DFT results

## rhombohedral lutetium carbodiimide (Lu₂(CN₂)₃) (space group R32)
r2SCAN+D3 results
volume: 15.0 Å³/atom
experimental value: volume 15.16 Å³/atom (293 K, diffraction)

## CdSeO3 (space group R3c)
r2SCAN results
volume: 13.9 Å³/atom
experimental value: CdSeO3 (Pnma): volume 13.43 Å³/atom (298 K, diffraction)

## tolbachite (cupric chloride) (space group C2/m)
r2SCAN+D4 results
volume: 21.6 Å³/atom
experimental value: volume 21.92 Å³/atom (diffraction)

## tetragonal LiYSe₂ (space group I4₁/amd)
r2SCAN results
volume: 23.4 Å³/atom

## tetragonal KLaFe₂O₆ (space group P4/mmm)
r2SCAN results
volume: 11.3 Å³/atom

## Na3GaP2 (space group Ibam)
r2SCAN+rVV10 results
volume: 22.2 Å³/atom

## rhombohedral K₄AgI₂Cl (space group R3̄m)
r2SCAN+rVV10 results
volume: 38.7 Å³/atom

## B5C2 (space group C2)
r2SCAN results
volume: 6.8 Å³/atom

## monoclinic KCaScS₃ (space group P2₁/m)
r2SCAN+rVV10 results
volume: 23.0 Å³/atom

## Rb3TiF6 (space group I4/mmm)
r2SCAN+U results
volume: 19.3 Å³/atom

## tetragonal CdCr₈Ge₃S₁₆ (space group P4̄m2)
r2SCAN results
volume: 19.5 Å³/atom

## monoclinic NiMnO(PO₄) (space group C2/c)
r2SCAN+U results
volume: 10.8 Å³/atom